When Bi2 O1 S2 (#129) is calculated with r2SCAN+rVV10, the volume is 22 Å³/atom.
When Ba1 Cd1 O1 S1 (#186) is calculated with DFT-r2SCAN, the volume is 24 Å³/atom.
When O8 Te2 Th5 (#139) is calculated with DFT-PBEsol, the volume is 17 Å³/atom.
When Cu1 Se1 (#187) is calculated with DFT-r2SCAN, the volume is 20 Å³/atom. Experiment gives Cu1 Se1 (P63/mmc) a volume of 19.31 Å³/atom (diffraction).
We ran DFT-PBE on Al1 Mg1 O4 Sc1 (#10) and found that its volume is 11 Å³/atom.
When Ni2 Sb2 Tb1 Zr1 (#160) is calculated with DFT-r2SCAN, the volume is 20 Å³/atom.
We ran DFT-PBE on MgPt6Ag (Fm-3m) and found that its volume is 16 Å³/atom.
When B2 La1 Pt6 (#166) is calculated with DFT-r2SCAN, the volume is 16 Å³/atom.
We ran r2SCAN+rVV10 on PdGeP (Pbca) and found that its volume is 16 Å³/atom.
When Be3 K1 La1 O5 (#150) is calculated with r2SCAN+rVV10, the volume is 13 Å³/atom.
When CaSnO3 (Pnma) is calculated with r2SCAN+rVV10, the volume is 12 Å³/atom. Experimentally, it has a volume of 12.42 Å³/atom (diffraction).
When Ga2 Pd1 Tm1 (#63) is calculated with DFT-r2SCAN, the volume is 18 Å³/atom. Experiment gives Ga2 Pd1 Tm1 (Cmcm) a volume of 17.85 Å³/atom (diffraction).
When Bi1 Cd1 Cl1 O2 (#11) is calculated with r2SCAN+rVV10, the volume is 19 Å³/atom. Experiment gives it a volume of 18.65 Å³/atom (293 K, diffraction).
We ran optB86b-vdW on Li1 O1 Rb1 (#64) and found that its volume is 16 Å³/atom. Experiment gives Li1 O1 Rb1 (Pnma) a volume of 17.11 Å³/atom (diffraction).
When Ir1 Na2 Sb2 Ta1 (#115) is calculated with r2SCAN+rVV10, the volume is 22 Å³/atom.
We ran DFT-r2SCAN on Ru2 Si2 Ti1 (#139) and found that its volume is 14 Å³/atom.